Compound, Space group, System, experimental value, Method, Remark, Result
tetragonal barium molybdate, -, -, -, r2SCAN+D3, -, high-frequency dielectric constant 3.41
Ba2 Nb1 O6 Tb1, I4/m, -, -, r2SCAN0, 4f levels left out, calculated smallest direct gap 5.77 eV
zincochromite (zinc chromite), -, DFT+U geometry obtained with the r2SCAN functional, -, r2SCAN0, -, calculated bandgap energy 6.11 eV
Cs2AgBiCl6 double perovskite, Fm-3m, -, -, "r2SCAN+rVV10, corrected for spin-orbit coupling", -, E_f -1.61 eV atom⁻¹
ZnBr2, I41/acd, -, formation enthalpy = -76 kcal/mol, HSE, it relaxed far from the starting structure, E_f -1.07 eV atom⁻¹
ilmenite-type manganese titanate, -, DFT+U geometry obtained with the r2SCAN functional, -, CAM-B3LYP, -, calculated smallest direct gap 6.73 eV
vacancy-ordered double perovskite cesium hexabromostannate, Fm3̄m, -, -, r2SCAN+D3, -, E_f -1.46 eV atom⁻¹
skutterudite cobalt triarsenide, Im3̄, -, -, HSE, without LO-TO splitting, maximum zone-center phonon frequency (no LO-TO splitting) 340 cm^-1
β′-Ni₂TiAl, -, -, -, r2SCAN0, -, cell volume per atom 12.3 A^3/atom
rhombohedral SbI3, R-3, -, "a = 7.485, c = 20.93 Å (trigonal (red), AsI3 type, 298 K, X-ray powder diffraction)", HSE06+D3, -, lattice parameter a 7.286 Å; c-axis lattice parameter 20.183 Å
Mn3 Sn1, P6₃/mmc, -, -, GGA-PBEsol, -, longitudinal sound speed 5.36 km s⁻¹; shear-wave speed 2.72 km s⁻¹; characteristic Debye temperature Θ 376 K
zinc-blende ZnTe, -, -, bulk modulus = 52 GPa, r2SCANh, -, bulk modulus 50 GPa
C40 tantalum disilicide, P6₄22, -, volume = 14.47 Å³/atom (diffraction), r2SCAN+D3, -, cell volume per atom 14.2 A^3/atom
hexagonal InGaO3, P63/mmc, -, volume = 11.42 Å³/atom (diffraction), GGA-PBEsol, -, cell volume per atom 11.6 A^3/atom
yttrium iron garnet (YIG), -, -, "a = 12.376 Å (garnet, 0 K)", GGA-PBEsol, -, lattice parameter a 12.242 Å
cesium carbonate, P2₁/c, -, -, r2SCANh, -, lattice parameter a 6.096 Å; b 10.086 Å; c-axis lattice parameter 8.300 Å; crystallographic angle β 97.10 deg
strontium lithium nitridoaluminate, P1̄, geometry optimized with r2SCAN, -, DD-RSH-CAM with spin-orbit coupling, -, calculated smallest direct gap 5.20 eV
xenotime YPO4, I41/amd, -, -, GGA-PBE, -, highest Γ-point phonon frequency including LO-TO splitting 1135 cm^-1
γ′-trinickel aluminide, Pm3̄m, -, -, r2SCAN+D3, -, cell volume per atom 10.8 A^3/atom
mercury chromium selenide, Fd3̄m, -, -, HSEsol, -, E_f -0.76 eV atom⁻¹
C40 niobium disilicide, -, -, "formation enthalpy = -138.1 kJ/mol (hexagonal, 298 K)", AM05, -, E_f -0.71 eV atom⁻¹
hcp Gd, P63/mmc, -, bulk modulus = 38.3 GPa (measurement temperature between 1 and 300 K), optB86b-vdW, -, bulk modulus 37 GPa
Heusler Ni₂NbSn, -, -, a = 6.156 Å (diffraction), RPBE, -, lattice parameter a 6.246 Å
L12 Zr₃Al, -, -, -, revPBE, -, site-resolved spin magnetic moment of Zr 0.00 μB